{"formula": "Ge5Si9", "sg": "#160", "case": "+1.5% uniaxial strain along [0001]", "xc": "DFT-PBE", "mean atomic volume [Å^3/atom]": 21.7}
{"formula": "ordered Sc0.5Al0.5N", "sg": "#166", "case": "+2% uniaxial strain along [11-20]", "xc": "AM05", "calculated band-gap energy [eV]": 0.62}
{"formula": "Al2TaNbO8", "sg": "#8", "case": "+3.6% biaxial strain in the (001) plane", "xc": "r2SCAN+D3(BJ)-ATM", "mean atomic volume [Å^3/atom]": 12.3}
{"formula": "Li2MgSb", "sg": "#194", "xc": "DFT-PBEsol", "remark": "doubtful: the cell is unstable against strain in DFT", "elastic stiffness constant C11 [GPa]": 31.76, "elastic stiffness constant C12 [GPa]": 55.19, "elastic stiffness constant C13 [GPa]": 9.43, "elastic stiffness constant C33 [GPa]": 57.79, "elastic stiffness constant C44 [GPa]": 13.96}
{"formula": "Ti4HgPbC2", "sg": "#187", "case": "+0.5% biaxial strain in the (11-20) plane", "xc": "r2SCAN+rVV10", "D(E) averaged from about 0.2 eV below to about 0.2 eV above E_F [states/eV per atom]": 0.354}
{"formula": "InGa4YN6", "sg": "Cm", "xc": "PET-OMAD-S (machine-learned potential)", "mean atomic volume [Å^3/atom]": 13.0}
{"formula": "Zr2TiGeO8", "sg": "#8", "xc": "TPSS", "effective mass of electrons [m_0]": 1.49}
{"formula": "Si2C3", "sg": "#119", "case": "-1.2% uniaxial strain along [001]", "xc": "DFT (LDA)", "remark": "doubtful", "hole eff. mass (directional harmonic avg.) [m_0]": 0.638}
{"formula": "SrGa2As2", "sg": "P21/c", "xc": "PBE+D3(BJ)", "calculated direct gap E_g,dir [eV]": 1.346}
{"formula": "Sn2GeSe3", "sg": "#164", "xc": "DFT-r2SCAN", "calculated band-gap energy [eV]": 0.00}
{"formula": "Pb3CdSe2Te2", "sg": "#160", "case": "+0.75% shear strain between [11-20] and [1-100]", "xc": "DFT-PBE", "calculated direct gap E_g,dir [eV]": 0.688}
{"formula": "TaW3CN3", "sg": "#156", "xc": "PET-MAD-S 1.6 (machine-learned potential)", "lowest zone-centre optic mode frequency (negative when imaginary) [cm⁻¹]": 65.77}
{"formula": "InAl3As4", "sg": "P-43m", "case": "+2.25% uniaxial strain along [001]", "xc": "DFT-PBEsol", "hole eff. mass (directional harmonic avg.) [m_0]": 0.174}
{"formula": "AlSc3O6", "sg": "#146", "case": "+3% uniaxial strain along [0001]", "xc": "DFT-PBE", "mean transverse normal strain [%]": -0.648}
{"formula": "alpha-CsCl", "sg": "#221", "case": "+1% biaxial strain in the (111) plane, other dimensions held", "xc": "DFT-PBEsol", "strain energy E_s [meV per atom]": 0.857, "⟨σ_∥⟩ (tension positive) [GPa]": 0.404}
{"formula": "fluorite CdF2", "sg": "Fm-3m", "xc": "revPBE", "hole eff. mass (directional harmonic avg.) [m_0]": 2.769}
{"formula": "MnFe3", "sg": "C2/m", "case": "+4.5% uniaxial strain along [001]", "xc": "DFT-PBE", "remark": "doubtful", "strain energy E_s [meV per atom]": 27.42}
{"formula": "AuCu3-type ScPd3", "case": "on the lattice of LuPd3", "xc": "DFT-PBEsol", "bulk modulus B_0 [GPa]": 125}
{"formula": "wurtzite ZnS", "case": "started as wurtzite", "xc": "SevenNet-0 (machine-learned potential)", "mean atomic volume [Å^3/atom]": 20.3, "expt.": "volume = 19.81 Å³/atom (diffraction)"}
{"formula": "ZrTiWSi6", "sg": "#3", "xc": "optB88-vdW", "ΔH_f [eV atom⁻¹]": -0.31}
{"formula": "BaSrTi2O6", "sg": "#160", "case": "+2% biaxial strain in the (0001) plane, other dimensions held", "xc": "DFT-PBEsol", "mean nearest-neighbour distance [angstrom]": 2.051, "minimum distance from Ti to its nearest neighbors [angstrom]": 1.883, "distance from Ti to its farthest first-shell neighbor [angstrom]": 2.132}
{"formula": "Hf2Zr2Se4Te3S", "case": "two-dimensional structure", "xc": "DFT-PBEsol", "remark": "doubtful", "workfunction [eV]": 5.01}
{"formula": "ordered AlP0.5Sb0.5", "sg": "#160", "case": "+2% biaxial strain in the (0001) plane, other dimensions held", "xc": "DFT-PBEsol", "lowest zone-centre optic mode frequency (negative when imaginary) [cm⁻¹]": 72.89}
{"formula": "Ga2PCl", "sg": "#31", "xc": "DFT-PBE", "mean atomic volume [Å^3/atom]": 21.1}
{"formula": "AlBN2", "sg": "#156", "case": "-3% uniaxial strain along [11-20], other dimensions held", "xc": "DFT-PBEsol", "calculated band-gap energy [eV]": 3.70}
{"formula": "L10 NiFe", "sg": "P4/mmm", "case": "+1% uniaxial strain along [001]", "xc": "EAM (force field)", "mean atomic volume [Å^3/atom]": 11.4, "expt.": "unstrained NiFe (P4/mmm): volume = 11.49 Å³/atom (diffraction)"}
{"formula": "Pb2NbTiO6", "sg": "R3m", "xc": "SevenNet-l3i5 (machine-learned potential)", "elastic stiffness constant C44 [GPa]": 49.16, "ν_H": 0.302, "longitudinal sound speed in the polycrystalline material [km s⁻¹]": 4.841, "v_t (polycrystal) [km s⁻¹]": 2.580, "Debye temperature (elastic) [K]": 362.4}
{"formula": "LaAlO3", "sg": "#140", "xc": "DFT-PBE", "ε(0)": 29.7, "expt.": "LaAlO3 (perovskite, R-3c): static permittivity = 23 (ceramic, at microwave frequency)"}
{"formula": "MoZrN2", "sg": "P4/mmm", "xc": "PET-OMat-S (machine-learned potential)", "shear modulus (VRH average) [GPa]": 90.64, "VRH Young's modulus [GPa]": 244.8, "elastic stiffness constant C11 [GPa]": 409.9, "elastic stiffness constant C12 [GPa]": 292.5, "elastic stiffness constant C13 [GPa]": 130.4, "elastic stiffness constant C33 [GPa]": 524.6}
{"formula": "Cu3SbSe4", "sg": "#121", "case": "+2% biaxial strain in the (001) plane", "xc": "DFT-PBEsol", "strain along the (001) plane normal [%]": -2.798}
{"formula": "CdMg7S6Te2", "sg": "#156", "xc": "PET-OMat-S (machine-learned potential)", "bulk modulus B_0 [GPa]": 47}
{"formula": "LaYTe6", "case": "two-dimensional structure, +0.75% biaxial strain in its plane", "xc": "DFT-PBEsol", "mean nearest-neighbour distance [angstrom]": 3.138, "geometric thickness (center to center of the outermost atoms) [angstrom]": 9.180, "minimum distance from Y to its nearest neighbors [angstrom]": 3.181, "distance from Y to its farthest first-shell neighbor [angstrom]": 3.279}